First-principles data

SevenNet-l3i5 (machine-learned potential) gives Ti₂Sc₂O₇ (Fd3̄m, cubic) a G_VRH of 88.18 GPa, an E_VRH of 229.8 GPa, an elastic modulus C11 of 361.2 GPa, an elastic modulus C12 of 111.5 GPa, an elastic modulus C44 of 69.67 GPa and a Poisson's ratio from the Hill-averaged bulk and shear moduli of 0.303. GGA-PBEsol gives Li3In (I4/mmm) (on the lattice of Pd3In) a density of states within about 0.2 eV of the Fermi energy of 0.356 states/eV per atom, an average electron speed at the Fermi level of 8.626 10⁵ m/s, an elastic modulus C11 of 41.74 GPa, an elastic modulus C12 of 45.21 GPa, an elastic modulus C13 of 43.86 GPa and an elastic modulus C33 of 37.01 GPa. PET-OMat-S (machine-learned potential) predicts that MnCN₂ (P6₃/mmc, hexagonal) (remark: not the ground state) has an elastic modulus C44 of 32.65 GPa and a Poisson's ratio from the Hill-averaged bulk and shear moduli of 0.329. rVV10 predicts that octafluoronaphthalene (C₁₀F₈) has an a of 9.186 Å, a unit-cell parameter b of 6.053 Å, a lattice constant c of 8.704 Å, a density ρ of 2.095 g/cm3, an average nearest-neighbor distance ⟨dNN⟩ of 1.358 Å and a lattice angle β of the conventional cell of 117.0 degrees. r²SCAN predicts that Rb2PbTe2 (Ibam) (+1.5% biaxial strain in the (001) plane) has a me* of 1.02 m₀. GGA-PBEsol predicts that CsBrCl2 (P63/mmc) has a V/N of 49.2 Å³/atom. MACE-MPA-0 (machine-learned potential) predicts that Pd₂Co₃ (P4/mmm, tetragonal) has an E_f of 0.07 eV/atom. PET-OMat-S (machine-learned potential) gives L10 CoPt (P4/mmm) (+0.5% uniaxial strain along [001]) a V/N of 13.5 Å³/atom. In experiments on unstrained CoPt (P4/mmm), the volume is 13.34 Å³/atom (diffraction). non-SCC DFTB (tight binding) gives SiO₂ (Ama2, orthorhombic) a V/N of 14.1 Å³/atom. When SiO2 (P3221) is measured, the volume is 12.56 Å³/atom (diffraction). TASK predicts that FeTe (Fm-3m) (on the lattice of GaTe) has a magnetic moment of 2.00 μ_B/atom. AM05 gives Re5In (Cmmm) a density of states within about 0.2 eV of the Fermi energy of 0.991 states/eV per atom. optPBE-vdW gives BiCeO₂Te (P2₁/m, monoclinic) a magnetic moment of 0.19 μ_B/atom.